Simulation summary

CaAl2TaS6 (calcium aluminum tantalum sulfide) [P21] | DFT-r2SCAN | maximum local magnetic moment: 0.35 Bohr magnetons | μ0M: 0.00 T | min(E_non-FM) − EFM: -26 meV per magnetic atom
BaTi5Al3 [P4/nmm] | DFT-r2SCAN (remark: the magnetic order is undecided) | maximum local magnetic moment: 0.61 Bohr magnetons | μ0M: 0.01 T | absolute spin polarisation at the Fermi level: 1 %
ZnNi2ZrO5 [P21/c] | r2SCAN+U | maximum local magnetic moment: 1.67 Bohr magnetons | μ0M: 0.00 T | min(E_non-FM) − EFM: -73 meV per magnetic atom
hexagonal InFeO3 | r2SCAN+U | maximum local magnetic moment: 3.84 Bohr magnetons | μ0M: 0.00 T | min(E_non-FM) − EFM: -189.7 meV per magnetic atom
NiAu4S3 (nickel gold sulfide) [P1] | r2SCAN+rVV10 | maximum local magnetic moment: 1.07 Bohr magnetons | μ0M: 0.00 T | absolute spin polarisation at the Fermi level: 0.00 % | min(E_non-FM) − EFM: -16 meV per magnetic atom
BBi [C2/m] | r2SCAN+rVV10 (remark: the magnetic order is undecided) | maximum local magnetic moment: 0.14 Bohr magnetons | μ0M: 0.01 T | absolute spin polarisation at the Fermi level: 2 % | min(E_non-FM) − EFM: 0.0 meV per magnetic atom
SrCuC (strontium copper carbide) [P-1] | DFT-r2SCAN (remark: the magnetic order is undecided) | maximum local magnetic moment: 0.03 Bohr magnetons | μ0M: 0.01 T | absolute spin polarisation at the Fermi level: 0.00 %
NaMnO2 (sodium manganese oxide) [C2/c] | DFT-r2SCAN | maximum local magnetic moment: 3.23 Bohr magnetons | μ0M: 0.00 T | min(E_non-FM) − EFM: -40 meV per magnetic atom; vs lab value: NaMnO2 (C2/m): ordered moment 2.92 μB (for Mn, neutron powder diffraction)
BaReO3 (barium rhenium oxide) [Pm-3m] | DFT-HSE06 | maximum local magnetic moment: 1.32 Bohr magnetons | μ0M: 0.00 T
Ni2ZrO4 [P21/c] | r2SCAN+U | maximum local magnetic moment: 1.66 Bohr magnetons | μ0M: 0.00 T | min(E_non-FM) − EFM: -81 meV per magnetic atom
Y2NbO5 [R-3m] | DFT-r2SCAN (remark: the magnetic order is undecided) | maximum local magnetic moment: 0.61 Bohr magnetons | μ0M: 0.12 T | absolute spin polarisation at the Fermi level: 100 % | min(E_non-FM) − EFM: 0.0 meV per magnetic atom
Li2NiMnP2O8 [P21/m] | r2SCAN+U | maximum local magnetic moment: 4.23 Bohr magnetons | μ0M: 0.00 T | min(E_non-FM) − EFM: -14 meV per magnetic atom
In2Tc2O7 [Fd-3m] | DFT-r2SCAN | maximum local magnetic moment: 1.67 Bohr magnetons | μ0M: 0.00 T | min(E_non-FM) − EFM: -17 meV per magnetic atom
FeScRuO5 (iron scandium ruthenium oxide) [C2/m] | r2SCAN+U | maximum local magnetic moment: 3.78 Bohr magnetons | μ0M: 0.00 T | absolute spin polarisation at the Fermi level: 0.00 % | min(E_non-FM) − EFM: -52 meV per magnetic atom
ZnRh2O5 [Imm2] | DFT-r2SCAN | maximum local magnetic moment: 0.42 Bohr magnetons | μ0M: 0.27 T | absolute spin polarisation at the Fermi level: 62 % | min(E_non-FM) − EFM: 6 meV per magnetic atom
GdPaO4 (gadolinium protactinium oxide) [R-3m] | DFT-r2SCAN | maximum local magnetic moment: 6.89 Bohr magnetons | μ0M: 0.00 T | min(E_non-FM) − EFM: -1 meV per magnetic atom